Computed values

Crystal; Symmetry; System; experiment; Functional; Remark; Result
15R-carborundum; -; vanadium incorporated on the silicon sublattice (site 5 of 5), 1 in 35; undoped SiC (15R, R3m): band gap = 3.0 eV (indirect); DFT-HSE06; doubtful; calculated largest gap near EF 2.392 eV
CsInVCl6; P312; -; -; WC; "not the ground state; doubtful"; calculated largest gap near EF 0.599 eV
InAl5As6; P-4m2; -; -; DFT-HSE06; -; "calculated largest gap near EF 2.023 eV; calculated highest occupied to lowest unoccupied eigenvalue gap 2.023 eV"
MgCdO2; I-42d; neutral O vacancy, 32-atom cell; -; DD-r2SCANH; -; "calculated largest gap near EF 2.626 eV; calculated highest occupied to lowest unoccupied eigenvalue gap 2.626 eV"
Zn2Ti3O8; C2/m; Cd substituting for Zn, 1 in 4; -; GW (G0W0 from r2SCAN); -; "calculated largest gap near EF 4.303 eV; calculated highest occupied to lowest unoccupied eigenvalue gap 4.303 eV"
wolframite-type scandium orthotantalate; -; selenium incorporated on the tantalum sublattice (SeTa), 1 in 4; -; DFT (LDA); -; "calculated largest gap near EF 2.338 eV; calculated highest occupied to lowest unoccupied eigenvalue gap 0.059 eV"
paratellurite (tellurium(IV) oxide); -; tungsten incorporated on the tellurium sublattice (WTe), 1 in 8; undoped TeO2 (P43212): band gap = 3.69 eV (powder, 295 K, diffuse reflectance); RS-DDH; doubtful; calculated largest gap near EF 1.683 eV
ZnTiNb2O8; P2; -; -; DFT-HSE06; -; "calculated largest gap near EF 4.223 eV; calculated highest occupied to lowest unoccupied eigenvalue gap 4.223 eV"
K3NaAu2Bi2; Pm; zinc incorporated on the gold sublattice (ZnAu), 1 in 8; -; DFT-HSE06; doubtful; calculated largest gap near EF 0.539 eV
CaCrF5; C2/m; iron incorporated on the chromium sublattice (FeCr) (site 1 of 2), 1 in 4; -; DFT-HSE06; -; "calculated largest gap near EF 3.771 eV; calculated highest occupied to lowest unoccupied eigenvalue gap 3.771 eV; total spin moment ms of the cell 2 μB; largest atomic spin magnetic moment 4.366 μB"
LiScIrSb; F-43m; sodium incorporated on the lithium sublattice (NaLi), 25% Na; -; DFT-HSE06; -; "calculated largest gap near EF 1.248 eV; calculated highest occupied to lowest unoccupied eigenvalue gap 1.248 eV"
Mg2Cd2S3Se; P3m1; chlorine incorporated on the sulfur sublattice (ClS) (site 2 of 3), 1 in 12; -; DFT-HSE06; -; "calculated largest gap near EF 2.127 eV; calculated highest occupied to lowest unoccupied eigenvalue gap 0.000 eV"
InGa3Al3Sb7; Imm2; neutral Al-on-Ga antisite (site 2 of 3), 28-atom cell; -; M06-2X; -; "calculated largest gap near EF 3.262 eV; calculated highest occupied to lowest unoccupied eigenvalue gap 3.262 eV"
Pb6SSe3Te2; Pmm2; -; -; DSH; -; "calculated largest gap near EF 0.543 eV; calculated highest occupied to lowest unoccupied eigenvalue gap 0.543 eV"
Rb3LaCl6; R-3; -; -; HSE12s; -; "calculated largest gap near EF 6.718 eV; calculated highest occupied to lowest unoccupied eigenvalue gap 6.718 eV"
Cu2ZnSnS4; I-42m; Lu substituting for Sn, 1 in 4; -; DFT-HSE06; -; "calculated largest gap near EF 1.243 eV; calculated highest occupied to lowest unoccupied eigenvalue gap 0.000 eV"
In3Ga4P3As4; Cm; -; -; DFT-r2SCAN; -; "calculated largest gap near EF 0.320 eV; calculated highest occupied to lowest unoccupied eigenvalue gap 0.320 eV"
MnCrAlO4 spinel; Imma; neutral aluminum-site vacancy (VAl), 28-atom cell; -; DFT-HSE06; -; "calculated largest gap near EF 1.845 eV; calculated highest occupied to lowest unoccupied eigenvalue gap 0.323 eV; total spin moment ms of the cell 11 μB; largest atomic spin magnetic moment 4.200 μB"
In2Ga2S5Se; C2; neutral sulfur-site vacancy (VS) (site 1 of 3), 30-atom cell; -; DFT-r2SCAN; -; "calculated largest gap near EF 0.953 eV; calculated highest occupied to lowest unoccupied eigenvalue gap 0.953 eV"
BaZnCO3F2; P63/m; Se substituting for F, 1 in 12; -; DFT-PBEsol; -; "calculated largest gap near EF 3.459 eV; calculated highest occupied to lowest unoccupied eigenvalue gap 0.000 eV"
triclinic CaGe2O5; -; molybdenum incorporated on the germanium sublattice (MoGe) (site 2 of 3), 1 in 12; -; DFT-HSE06; -; "calculated largest gap near EF 2.380 eV; calculated highest occupied to lowest unoccupied eigenvalue gap 2.380 eV; total spin moment ms of the cell 2 μB; largest atomic spin magnetic moment 1.204 μB"
Ga2Al2AsSb3; Pmm2; neutral arsenic on the gallium site (AsGa) (next to 2 As and 2 Sb), 32-atom cell; -; DFT-HSE06; -; "calculated largest gap near EF 0.692 eV; calculated highest occupied to lowest unoccupied eigenvalue gap 0.692 eV"
Na2PbI4; Cmmm; silver incorporated on the lead sublattice (AgPb), 1 in 4; -; DFT-HSE06; -; "calculated largest gap near EF 2.939 eV; calculated highest occupied to lowest unoccupied eigenvalue gap 0.341 eV; total spin moment ms of the cell 1 μB; largest atomic spin magnetic moment 0.201 μB"
CsKS; P4/nmm; -; -; DFT-HSE06; -; "calculated largest gap near EF 3.307 eV; calculated highest occupied to lowest unoccupied eigenvalue gap 3.307 eV"
MgP2H10O10; P-1; antimony incorporated on the phosphorus sublattice (SbP), 1 in 4; -; rVV10; doubtful: the cell isn't fully relaxed; "calculated largest gap near EF 3.488 eV; calculated highest occupied to lowest unoccupied eigenvalue gap 3.488 eV"
AgCu2PS4; Pmn2_1; iodine incorporated on the sulfur sublattice (IS) (site 2 of 3), 1 in 16; -; DFT-HSE06; -; "calculated largest gap near EF 0.925 eV; calculated highest occupied to lowest unoccupied eigenvalue gap 0.925 eV; total spin moment ms of the cell 1 μB; largest atomic spin magnetic moment 0.233 μB"
MnPbTeO6; P312; -; -; DFT-r2SCAN; not the ground state; "calculated largest gap near EF 1.647 eV; calculated highest occupied to lowest unoccupied eigenvalue gap 1.647 eV"
Cs2MoCl4I2; I4/mmm; neutral chlorine-site vacancy (VCl), 36-atom cell; -; DFT-HSE06; doubtful; calculated largest gap near EF 0.574 eV
RbLaS2; R-3m; neutral La vacancy, 28-atom cell; RbLaS2 (R-3m): band gap = 3.84 eV (doped, band edge in photoluminescence excitation); DFT-HSE06; -; "calculated largest gap near EF 2.816 eV; calculated highest occupied to lowest unoccupied eigenvalue gap 0.467 eV; total spin moment ms of the cell 3 μB; largest atomic spin magnetic moment 0.288 μB"
Nb4Co5Sb5; I-4; -; -; r2SCAN+rVV10; -; "calculated largest gap near EF 1.183 eV; calculated highest occupied to lowest unoccupied eigenvalue gap 1.183 eV"
coesite (silicon dioxide); -; -; SiO2 (hexagonal, P3121): band gap = 8.9 eV (direct); mBJ; -; "calculated largest gap near EF 8.097 eV; calculated highest occupied to lowest unoccupied eigenvalue gap 8.097 eV"
BSi2P; I-42d; arsenic incorporated on the phosphorus sublattice (AsP), 1 in 16; -; DFT-HSE06; -; "calculated largest gap near EF 0.914 eV; calculated highest occupied to lowest unoccupied eigenvalue gap 0.914 eV"